{"formula": "AgCNS", "sg": "C2/c", "case": "-1% biaxial strain in the (100) plane", "xc": "DFT (PBEsol)", "remark": "doubtful: it relaxed to a cell whose proportions differ from the given one's by over 8%", "calculated energy band gap [eV]": 2.23, "experimental value": "AgCNS (C2/c): band gap 3.4 eV (powder, nanostructure, diffuse reflectance)"}
{"formula": "Cd3Hg5O8", "sg": "P1", "case": "under 8 GPa", "xc": "evGW0@PBEsol", "calculated energy band gap [eV]": 1.39}
{"formula": "Mn2IrRu2PtAl2", "sg": "P-4m2", "xc": "DFT (PBEsol)", "calculated energy band gap [eV]": 0.00}
{"formula": "GeSbTe3", "sg": "R3m", "case": "+3% equibiaxial strain in (0001)", "xc": "r2SCAN+rVV10", "near-Fermi-level density of states (DOS, window half-width ≈ 0.2 eV) [states/eV per atom]": 0.642, "half-trace of the in-plane stress tensor (compression negative) [GPa]": 1.929}
{"formula": "RhPd3", "sg": "Pmmn", "xc": "DFT (r2SCAN)", "total magnetic moment per atom [μ_B/atom]": 0.71}
{"formula": "Sn2S3Se", "sg": "P3m1", "case": "+2% equibiaxial strain in (0001)", "xc": "r2SCAN+D3(BJ)", "electron band mass [m_e]": 0.39}
{"formula": "Re2CrMn3", "sg": "R-3m", "xc": "DFT (PBEsol)", "near-Fermi-level density of states (DOS, window half-width ≈ 0.2 eV) [states/eV per atom]": 0.755}
{"formula": "PtCuAl", "sg": "Imma", "case": "at 5 GPa", "xc": "DFT (PBEsol)", "near-Fermi-level density of states (DOS, window half-width ≈ 0.2 eV) [states/eV per atom]": 0.369}